* SrMn2As2 (P-3m1, #164), using the SrMn2P2 cell parameters: MS0 net magnetic moment μ 1.3 Bohr magnetons per atom
* CrMn2Ga (Fm-3m), +2.4% biaxial strain in the (001) plane: PET-OMat-S (machine-learned potential) atomic volume 12 Å³/atom
* Sr2YLaIr (P4/mmm, #123): hybrid DFT (HSE06) (remark: without LO-TO splitting) ω_max(Γ) 156 cm-1
* Ti2Ni2GeSi (P4mm): DFT-PBEsol formation enthalpy -0.8 eV atom⁻¹
* MgYPt2Si2 (P-3m1): DFT-PBEsol atomic volume 17 Å³/atom
* Ni2AuIn (P4/mmm, #123): DFT (r2SCAN) formation enthalpy -0.1 eV atom⁻¹
* LiScPtSi (F-43m, #216), biaxially strained by +1% in the (001) plane: SCAN computed VBM–CBM gap 1.3 eV
* Re4S5Se3 (Cm, #8): rVV10 computed VBM–CBM gap 0.0 eV
* Ag2NiO2 (R-3m, #166): DFT (r2SCAN) net magnetic moment μ 0.2 Bohr magnetons per atom
* MgHfAu2 (Fm-3m), on the lattice of MgHfPd2: DFT (r2SCAN) density of states within about 0.2 eV of the Fermi energy 0.433 states/eV per atom, average band velocity magnitude at E_F 7.108 10⁵ m/s
* Rb2K3AuO2Te (Pmm2, #25): r²SCAN+D4 (remark: doubtful) electron effective mass m* 1.00 m_e
* LiGaTe2 (P-4m2): DFT (r2SCAN) (remark: doubtful) harmonic mean of the directional hole effective masses 0.384 m_e
* CaNi (P63/mmc, #194): SevenNet-0 (machine-learned potential) formation enthalpy -0.1 eV atom⁻¹
* Ni3C (R-3c), +2.4% biaxial strain in the (0001) plane: hybrid DFT (HSE06) minimum optical phonon frequency ω_min at the Γ point (imaginary modes negative) 127.7 cm-1
* HfSnS4 (Cmmm, #65): MACE-MPA-0 (machine-learned potential) atomic volume 23 Å³/atom
* Zn3Hg3SeTe5 (Pmm2, #25): DFT (r2SCAN) minimum optical phonon frequency ω_min at the Γ point (imaginary modes negative) 11.68 cm-1, direction-averaged lattice contribution to the thermal conductivity at 300 K 0.897 W/mK, mean phonon thermal conductivity κ_ph at 300 K, excluding phonon-isotope scattering 0.906 W/mK
* anatase-type ZrO2 (I41/amd, #141), biaxially strained by +2.4% in the (110) plane: PET-OMat-S (machine-learned potential) atomic volume 15 Å³/atom; vs experiment: unstrained ZrO2 (P21/c): volume = 11.74 Å³/atom (diffraction)
* BaPdZn2Ga (Imm2, #44), pressurized to 2 GPa: hybrid DFT (HSE06) atomic volume 21 Å³/atom
* BaPbMo2O6 (Fm-3m, #225): PET-OMat-S (machine-learned potential) (remark: doubtful: the cell and its end members may not have kept one structure) energy relative to the composition-weighted average of BaMoO3 and PbMoO3 in their Pm-3m forms 1.051 meV atom⁻¹
* VMoN2 (Amm2, #38): PET-OMat-S (machine-learned potential) minimum optical phonon frequency ω_min at the Γ point (imaginary modes negative) 210.4 cm-1
* TaNiGe (Pnma, #62): DFT (LDA) formation enthalpy -0.5 eV atom⁻¹
* PbBi2HfO6 (R3): HSEsol computed smallest direct gap 3.388 eV
* YVO4 (P4/nbm): PET-OMAD-S (machine-learned potential) atomic volume 11 Å³/atom; vs experiment: YVO4 (I41/amd): volume = 13.28 Å³/atom (diffraction)
* MnPd2 (C2/m, #12): PBEsol+SOC (remark: not the ground state) density of states within about 0.2 eV of the Fermi energy 0.521 states/eV per atom, highest spin moment of any atom 3.909 Bohr magnetons, largest single-atom μ_orb (magnitude) 0.017 Bohr magnetons; vs experiment: MnPd2 (orthorhombic, Pnma): ordered moment = 4 μB (powder, for Mn, sample with 32 at% Mn, neutron diffraction)